At the HSE06 level, LaMgInGe2 (space group P3m1) shows a calculated bandgap energy of 0.0 eV. According to r2SCAN, YCu2In (space group P6_3/mmc) has a calculated bandgap energy of 0.0 eV. According to HSE06, KCmO2 (space group R-3m) has a calculated bandgap energy of 4.0 eV. At the HSE06 level, Na2CdGeF8 (space group Cmmm) shows a calculated bandgap energy of 6.3 eV. According to HSE06, SrAgSeBr (space group R-3m) has a calculated bandgap energy of 2.5 eV. According to HSE06, MgAuF6 (space group C2/c) has a calculated bandgap energy of 2.5 eV. According to r2SCAN, cubic Laves phase LaAl2 has a calculated bandgap energy of 0.0 eV. Experiment gives it a band gap of 0 eV (a metal, no gap). At the GW (G0W0@r2SCAN) level, Bi12SiO20 (space group I23) shows a calculated bandgap energy of 3.8 eV. When Bi12SiO20 (I23) is measured, the band gap is 3.25 eV (300 K, photocurrent excitation).